Formula, Space group, System, observed, Functional, Remark, Result
IrO₂, P4₂/mnm, -, -, vdW-DF-cx, -, lowest Γ-point phonon frequency excluding acoustic modes (imaginary reported as negative) 156.2 cm⁻¹
ordered Ti₂Sn₀.₅Ge₀.₅AsTe₂, I4̄2m, at 4.5 GPa, -, r2SCAN+D3(BJ), -, DOS near EF (about ±0.4 eV) 0.458 states/eV per atom
NbGa, Cmcm, -, -, HSE, -, lowest Γ-point phonon frequency excluding acoustic modes (imaginary reported as negative) 87.92 cm⁻¹
CdSiP2, I-42d, +3.6% uniaxial strain along [110], unstrained CdSiP2 (I-42d): band gap 2.2 eV, RS-DDH, -, theoretical band gap 1.68 eV
MgZn₂O₃, P3m1, at 20 GPa, "MgZn2O3 (alloy, P63mc): band gap 3.99 eV (film, optical transmission)", HSE, -, theoretical minimum vertical band gap 3.271 eV
SrAsH, P2₁/m, -, -, GGA-PBEsol, -, cell volume per atom 21.4 Å3/atom
VOCl, C2/m, -, VOCl (Pmmn): volume 16.44 Å³/atom (diffraction), rVV10, -, cell volume per atom 16.4 Å3/atom
LaMo2C2, I4/mmm, -, -, GGA-PBEsol, -, cell volume per atom 14.9 Å3/atom
Ru₂CuAl₃, P3m1, -, -, r²SCAN, -, cell volume per atom 13.9 Å3/atom
Zr₄Mo, I4/m, on the lattice of Ti4Mo, -, GGA-PBEsol, -, intrinsic resistivity at 300 K 28.6 μΩ cm
ordered YSBr₀.₅I₀.₅, Pmm2, -, -, r2SCAN+rVV10, doubtful, harmonic mean of the directional hole effective masses 0.615 m_0
Ca2HfZrSb3P, Pm, -, -, GGA-PBEsol, -, K0 65 GPa